Calculated properties

r2SCAN predicts that Al$_{4}$TiO$_{8}$ [C2/m, no. 12] has a G-modulus of 104 GPa and an E of 263 GPa.
r2SCAN gives Ni$_{5}$Ir [C2/m, no. 12] a G-modulus of 106 GPa and an E of 277 GPa.
r2SCAN predicts that RhRuO$_{4}$ [Cmmm, no. 65] has a G-modulus of 109 GPa and an E of 288 GPa.
r2SCAN gives PrUN$_{2}$ [R$\bar{3}$m, no. 166] a G-modulus of 89 GPa and an E of 226 GPa.
r2SCAN+rVV10 predicts that ZnBe2Te3 [Cc] has a G-modulus of 36 GPa and an E of 89 GPa.
r2SCAN gives LiAlSi$_{3}$O$_{8}$ [P$\bar{1}$, no. 2] a G-modulus of 39 GPa and an E of 99 GPa.
r2SCAN+rVV10 gives C$_{4}$N$_{4}$Te [P2$_{1}$2$_{1}$2$_{1}$, no. 19] a G-modulus of 6 GPa and an E of 16 GPa.
r2SCAN+rVV10 gives Cd$_{3}$Ga$_{2}$S$_{6}$ [R3, no. 146] a G-modulus of 17 GPa and an E of 46 GPa.
r2SCAN predicts that MnBe$_{2}$ [P6$_{3}$/mmc, no. 194] has a G-modulus of 154 GPa and an E of 309 GPa.
r2SCAN predicts that YVO3 [Pnma] has a G-modulus of 92 GPa and an E of 239 GPa.
r2SCAN+rVV10 gives ordered Mg$_{0.2}$Hg$_{0.8}$Te [I$\bar{4}$m2, no. 119] a G-modulus of 13 GPa and an E of 36 GPa.
r2SCAN predicts that beryllium tungstate [P2/c, no. 13] has a G-modulus of 50 GPa and an E of 119 GPa.
r2SCAN+U predicts that Li$_{2}$FeF$_{5}$ [C2/c, no. 15] has a G-modulus of 29 GPa and an E of 75 GPa.
PBEsol predicts that Ti$_{3}$Tc$_{2}$Sn [P$\bar{3}$m1, no. 164] has a G-modulus of 80 GPa and an E of 210 GPa.
r2SCAN gives HfZr$_{2}$Rh$_{3}$ [Immm, no. 71] a G-modulus of 62 GPa and an E of 167 GPa.
r2SCAN predicts that ReMnIr$_{6}$ [P4/mmm, no. 123] has a G-modulus of 212 GPa and an E of 522 GPa.
r2SCAN gives alpha-BaZn$_{2}$As$_{2}$ [Pnma, no. 62] a G-modulus of 35 GPa and an E of 87 GPa.
r2SCAN gives Fe$_{4}$Co [I4/mmm, no. 139] a G-modulus of 94 GPa and an E of 242 GPa.
r2SCAN predicts that BaNd$_{2}$Mn$_{2}$O$_{7}$ [I4/mmm, no. 139] has a G-modulus of 81 GPa and an E of 208 GPa.
r2SCAN gives BaThN$_{2}$ [P6$_{3}$/mmc, no. 194] a G-modulus of 50 GPa and an E of 131 GPa.
r2SCAN+U predicts that V$_{3}$Si$_{2}$O$_{8}$ [Pc, no. 7] has a G-modulus of 99 GPa and an E of 252 GPa.
r2SCAN gives CuIn$_{3}$P$_{2}$S$_{2}$ [P$\bar{4}$m2, no. 115] a G-modulus of 30 GPa and an E of 78 GPa.
r2SCAN gives Ca$_{3}$NbO$_{6}$ [R$\bar{3}$, no. 148] a G-modulus of 38 GPa and an E of 102 GPa.
r2SCAN+U gives AcFeO$_{3}$ [Pm$\bar{3}$m, no. 221] a G-modulus of 103 GPa and an E of 261 GPa.
r2SCAN gives Ti4Cu2O [Fd-3m] (no spin) a G-modulus of 73.1 GPa and an E of 191 GPa.
r2SCAN+rVV10 predicts that TeO3 [R-3c] has a G-modulus of 117 GPa and an E of 265 GPa.
r2SCAN+U predicts that ZnCrO(AsO4) [C2/c] has a G-modulus of 58 GPa and an E of 153 GPa.
r2SCAN+rVV10 gives NaYCl$_{4}$ [P$\bar{1}$, no. 2] a G-modulus of 14 GPa and an E of 36 GPa.
r2SCAN predicts that FeSi-type RuSi [P213] has a G-modulus of 113.6 GPa and an E of 291 GPa.
r2SCAN+rVV10 predicts that BaSi$_{2}$O$_{2}$N$_{2}$ [Pbcn, no. 60] has a G-modulus of 50 GPa and an E of 131 GPa.
r2SCAN+U gives MnF6 [P-1] a G-modulus of 7 GPa and an E of 17 GPa.
r2SCAN gives alpha-manganese(II) telluride a G-modulus of 25 GPa and an E of 65 GPa. Experiment gives MnTe (F-43m) a Young's modulus of 34 GPa (film, nanoindentation on the).